First-principles data

Q: What does PET-MAD-S 1.6 (machine-learned potential) give for Cd4ZnS4Te [Imm2]?
A: The average volume per atom is 25.8 Å³/atom.

Task: estimate the r2SCAN meta-GGA result for Pd$_{6}$SbTa [P4/mmm].
Answer: average volume per atom 15.8 Å³/atom

Q: What does DFT-LDA give for ordered InAs$_{0.8}$Sb$_{0.2}$ [R3m] (+1.5% uniaxial strain parallel to [11$\bar{2}$0])?
A: The average volume per atom is 29.0 Å³/atom.

Task: estimate the HSE06 hybrid DFT result for Hf$_{2}$S [P6$_{3}$/mmc] ((0001)-plane biaxial strain: -1.5%).
Answer: average volume per atom 19.0 Å³/atom

Q: What does PET-OMat-S (machine-learned potential) give for Se$_{3}$Sr [P$\bar{4}$2$_{1}$m]?
A: The average volume per atom is 26.7 Å³/atom.

Q: What does PET-OMat-S (machine-learned potential) give for Hf2Ru3Sn [P-3m1]?
A: The average volume per atom is 16.8 Å³/atom.

Task: estimate the DFT (PBEsol) result for Ca$_{2}$SSe$_{2}$Sr [Immm].
Answer: average volume per atom 25.7 Å³/atom

Q: What does DFT (PBEsol) give for Co$_{3}$NiTe$_{8}$ [R$\bar{3}$]?
A: The average volume per atom is 20.2 Å³/atom.

Task: estimate the r²SCAN+D3(BJ) result for Bi$_{2}$InP$_{2}$Tl$_{3}$ [C2].
Answer: average volume per atom 32.6 Å³/atom

Q: What does DFT (PBEsol) give for Li$_{2}$SiZn [F$\bar{4}$3m]?
A: The average volume per atom is 13.3 Å³/atom.
Measurements on Li2SiZn (P-3m1) find a volume of 16.06 Å³/atom (diffraction).

Task: estimate the r²SCAN+SOC result for BaS$_{4}$W [I4$_{1}$/a].
Answer: average volume per atom 28.8 Å³/atom

Task: estimate the MACE-MPA-0 (machine-learned potential) result for CsCl-type AuZn.
Answer: average volume per atom 16.2 Å³/atom
Experimentally, it has a volume of 15.48 Å³/atom (diffraction).

Q: What does DFT (PBEsol) give for Cu$_{3}$Se$_{2}$TaTe$_{2}$ [Cmm2]?
A: The average volume per atom is 23.5 Å³/atom.

Q: What does r2SCAN meta-GGA give for MgCdSeS [Cc]?
A: The average volume per atom is 25.7 Å³/atom.

Task: estimate the DFT-LDA result for I$_{5}$In$_{4}$Rb [I4/m] ((001)-plane biaxial strain: +0.75%).
Answer: average volume per atom 39.5 Å³/atom

Task: estimate the OFR2 result for Ti2PtAu [Cmmm].
Answer: average volume per atom 15.6 Å³/atom

Task: estimate the r2SCAN meta-GGA result for InN$_{6}$Sc$_{5}$ [P$\bar{3}$m1].
Answer: average volume per atom 11.7 Å³/atom

Q: What does r²SCAN+D4 give for Ga$_{5}$InN$_{6}$ [P3m1]?
A: The average volume per atom is 11.9 Å³/atom.

Q: What does DFT (PBEsol) give for Ag$_{2}$Cu$_{2}$Se$_{4}$Ti [I$\bar{4}$2m]?
A: The average volume per atom is 21.5 Å³/atom.

Q: What does vdW-DF3-opt2 give for Mo$_{3}$Nb$_{4}$Ta$_{2}$W$_{3}$ [I4/mmm]?
A: The average volume per atom is 16.6 Å³/atom.

Q: What does rVV10 give for orthorhombic GeS?
A: The average volume per atom is 22.2 Å³/atom.
As measured, it has a volume of 20.54 Å³/atom (diffraction).

Task: estimate the AM05 result for SrNiCu2 [R3m].
Answer: average volume per atom 18.8 Å³/atom

Task: estimate the DFT (PBEsol) result for AlFeMn$_{2}$ [F$\bar{4}$3m] (remark: doubtful).
Answer: average volume per atom 11.3 Å³/atom

Q: What does DFT (PBEsol) give for AlAs$_{6}$Ga$_{2}$In$_{3}$ [C222]?
A: The average volume per atom is 25.3 Å³/atom.

Task: estimate the DFT (PBEsol) result for S$_{12}$TeY$_{6}$ [R$\bar{3}$].
Answer: average volume per atom 23.1 Å³/atom

Q: What does r2SCAN meta-GGA give for chalcopyrite ZnSnAs2 [I-42d] (+0.5% biaxial strain in the (001) plane)?
A: The average volume per atom is 25.4 Å³/atom.
Experimentally, unstrained ZnSnAs2 (I-42d) has a volume of 25.04 Å³/atom (diffraction).

Q: What does EAM (force field) give for CuPtTi$_{4}$ [P4/mmm]?
A: The average volume per atom is 16.3 Å³/atom.

Task: estimate the HSEsol+SOC result for Cd$_{3}$Se$_{7}$Zn$_{4}$ [R3m].
Answer: average volume per atom 24.6 Å³/atom

Task: estimate the HSE03 result for Nd2AuZnSi2 [P-6m2] (at 6 GPa) (remark: doubtful: the run may have ended in a false, metastable or unconverged electronic or spin state).
Answer: average volume per atom 21.1 Å³/atom

Q: What does PET-OMAD-S (machine-learned potential) give for CaIn$_{2}$Te$_{4}$ [I4/m]?
A: The average volume per atom is 34.7 Å³/atom.

Q: What does SevenNet-l3i5 (machine-learned potential) give for AuCuSi [F$\bar{4}$3m]?
A: The average volume per atom is 16.1 Å³/atom.

Q: What does r2SCAN meta-GGA give for Mg$_{2}$ScSn [P4/mmm]?
A: The average volume per atom is 21.7 Å³/atom.